Computed values

Formula & Symmetry & Case & Theory & Remark & Result & experimental value \\
\hline
Ca$_4$SbBiO & I4mm, #107 & - & DFT-LDA & - & volume 24.5 Å3/atom & - \\
Ge$_2$SbInO$_5$ & P3m1, #156 & - & rev-vdW-DF2 & - & formation energy per atom -1.05 eV atom⁻¹ & - \\
InBN$_2$ & P3m1, #156 & - & GGA-PBEsol & without LO-TO splitting & top zone-centre optical mode 1136 1/cm & - \\
MgTi & R$\bar{3}$m, #166 & - & PET-MAD-S 1.6 (machine-learned potential) & - & volume 18.9 Å3/atom & - \\
PtHfS$_4$ & P2/m, #10 & -3.6% biaxial strain in the (100) plane, other dimensions held & HSE06@PBE & - & calculated energy band gap 1.02 eV & - \\
SnTiBa$_2$O$_6$ & P4/mmm, #123 & -1% biaxial strain in the (001) plane & rigid-ion Morse (force field) & - & E$_{strain}$ 2.214 meV per atom; direction-averaged in-plane stress σ$_{ip}$ (positive for tension) -2.679 GPa & - \\
1T-tungsten(IV) sulfide & P$\bar{3}$m1, #164 & at 1 GPa & LAK & - & N(E) within ~0.2 eV of E$_F$ 0.350 states/eV per atom; Fermi velocity averaged over the Fermi surface 4.770 10⁵ m/s & - \\
Al$_2$InAs$_3$ & P3m1, #156 & - & PBE+D3(BJ) & without LO-TO splitting & top zone-centre optical mode 370 1/cm & - \\
ZnMgO$_2$ & P$\bar{6}$m2, #187 & -0.8% uniaxial strain along [0001] & revPBE+D3(BJ) & - & volume 11.3 Å3/atom & - \\
2H-CuYO$_2$ & P6$_3$/mmc, #194 & at 12 GPa & GGA-PBEsol & - & calculated minimum vertical band gap 2.728 eV & - \\
silicon diphosphate (SiP$_2$O$_7$) & P6$_3$/m, #176 & +2% biaxial strain in the (0001) plane & DFT-LDA & - & electron effective mass 0.69 m₀ & - \\
yttrium orthotantalate (YTaO$_4$) & P$\bar{4}$m2, #115 & - & HSE06@PBE & - & calculated energy band gap 4.39 eV & YTaO4 (P2/c): optical gap = 5.1 eV (at an unstated temperature, from absorption and luminescence, on a powder) \\
Fe2Co3Ni3 & P4mm & -3% biaxial strain in the (001) plane & GGA-PBEsol & - & net magnetic moment μ 1.45 μB per atom & - \\
ZrHfSi$_2$O$_8$ & P2, #3 & - & DFT-LDA & - & electron effective mass 1.58 m₀ & - \\
Rb3Ca2Cl7 & I4/mmm & -1% biaxial strain in the (110) plane & GGA-PBEsol & - & calculated energy band gap 4.92 eV & - \\
tantalum(V) oxide (Ta$_2$O$_5$) & Cmmm, #65 & - & GGA-PBE & - & volume 14.1 Å3/atom & Ta2O5 (Pmmm): volume = 12.73 Å³/atom (diffraction) \\
elemental selenium (Se) & P3$_1$21, #152 & +1.5% biaxial strain in the (0001) plane & r2SCAN+D3(BJ) & - & E$_{strain}$ -0.090 meV per atom; direction-averaged in-plane stress σ$_{ip}$ (positive for tension) 0.306 GPa & - \\
Ni$_8$Co$_{15}$B$_6$ & Fm$\bar{3}$m, #225 & - & GGA-PBE & - & formation energy per atom -0.16 eV atom⁻¹ & - \\
Ta4VC5 & I4/mmm & +1% uniaxial strain along [100] & PET-OMAD-S (machine-learned potential) & - & E$_{strain}$ 1.134 meV per atom; uniaxial stress (tension positive) 3.555 GPa & - \\
cuprous iodide (CuI) & P3m1, #156 & +2% biaxial strain in the (0001) plane & PBE+D3 & - & directional harmonic mean hole mass ⟨1/m$_h$*⟩⁻¹ 0.715 m₀ & unstrained CuI (γ, F-43m): hole mass = 1.4 m_e \\
L10 PdCo & - & spins ferromagnetic & GGA-PBE & - & N(E) within ~0.4 eV of E$_F$ 1.247 states/eV per atom; spin polarization near the Fermi level -74.22 %; largest on-site spin moment 1.927 Bohr magnetons & PdCo (phase not stated): ordered moment = 1.97 μB (for Co, neutron diffraction) \\
MoAlN & P4/nmm & - & BLYP & - & N(E) within ~0.2 eV of E$_F$ 0.448 states/eV per atom & - \\
Cu$_7$InO$_4$ & C2/m, #12 & - & DFT-LDA & - & electron effective mass 0.18 m₀ & - \\
gallium monosulfide (GaS) & Fm$\bar{3}$m, #225 & - & DFT-LDA & - & N(E) within ~0.2 eV of E$_F$ 0.401 states/eV per atom & - \\